Within GGA-PBE, NbSiAs (space group P4/nmm, tetragonal) (-2% biaxial strain in the (001) plane) is found to have a DOS within ~0.2 eV of EF of 0.220 states/eV per atom, a strain-induced change in total energy of 14.10 meV/atom and a direction-averaged in-plane stress σip (positive for tension) of -7.244 GPa.
Within GGA-PBE, Rb2PtC2 (space group P-3m1) is found to have a V/N of 27 Å³ per atom. Experiment gives it a volume of 26.08 Å³/atom (diffraction).
Within PET-OMat-S (machine-learned potential), TiTaC (space group P3m1, trigonal) (remark: doubtful: the cell is unstable against strain in DFT) is found to have a GH of 83.23 GPa, a Young's modulus (Voigt–Reuss–Hill average) of 216.7 GPa, a C11 of 375.2 GPa, a C12 of 90.15 GPa, a C13 of 87.03 GPa and a C33 of 362.9 GPa.
lithium zirconium nitride (Li2ZrN2) (space group P-3m1, trigonal) was studied in r²SCAN, where its hole effective mass mh* harmonically averaged over directions equals 0.521 mₑ.